Calculated properties

We ran DD-r2SCANH on hexagonal La₂O₃ (strained +1.5% in shear between [1-100] and [0001]) and found that its computed band gap is 6.0 eV. Experimentally, unstrained La2O3 (P-3m1) has a band gap of 6.0 eV (approximate).

We ran r2SCAN on NiAgCu12Ge2 (Imm2) and found that its longest distance from Cu to its first shell of neighbours is 2.673 Å.

When Fr2AsOF5 (I4mm) (at 4.5 GPa) is calculated with PBEsol, the hole mass (harmonic mean over directions) is 1.647 m_e.

When In₃AuP₂Te₂ (P-4m2, no. 115) is calculated with r2SCAN, the bulk modulus is 57 GPa.

When ZrHfGeSe₆ (P3m1, no. 156) is calculated with PET-OMat-S (machine-learned potential), the volume is 23 Å³ per atom.

We ran PBEsol on Ti₂Se (P6₃/mmc, no. 194) and found that its volume is 17 Å³ per atom. In the lab, Ti2Se (Pnnm) shows a volume of 16.46 Å³/atom (diffraction).

We ran r2SCAN on Pd₂Pt₅In (I4/mmm, no. 139) and found that its volume is 16 Å³ per atom.

We ran HISS on LaCoGe (P4/nmm) (spins alternating (100) planes) and found that its computed band gap is 0.0 eV.

When V3GaC (Pm-3m) (on the lattice of Ti3GaC) is calculated with TPSS, the density of states within about 0.2 eV of the Fermi level is 1.029 states/eV per atom, the spin polarisation near the Fermi level is 18.22 % and the largest spin moment on one atom is 0.777 μB.

When Nb₃WS₇Te (Pm, no. 6) (under biaxial strain of +1.2% in the (001) plane) is calculated with r2SCAN+rVV10, the density of states within about 0.4 eV of the Fermi level is 0.534 states/eV per atom, the energy relative to the unstrained cell is 4.075 meV/atom and the mean in-plane stress, positive in tension is 2.805 GPa.

We ran HSE06 on TiCdK₂O₄ (I-4, no. 82) (remark: doubtful: it relaxed to a cell whose proportions differ from the given one's by over 8%) and found that its computed band gap is 4.5 eV.

When Eu2AgAuAs2 (P-6m2) is calculated with MACE-MPA-0 (machine-learned potential), the volume is 24 Å³ per atom.

We ran LDA on GaAuSe₂ (R-3m, no. 166) and found that its computed band gap is 0.0 eV.

When Sr3Pb5O8 (Cm) is calculated with mBEEF (remark: doubtful: it includes the strain energy of another functional's geometry), the formation energy is -1.8 eV per atom.

When Ga₃CoZr₄ (Pmm2, no. 25) is calculated with PBEsol, the volume is 18 Å³ per atom.

When ZrSn5N8 (R-3m) is calculated with PBEsol, the electron effective mass is 0.13 electron masses.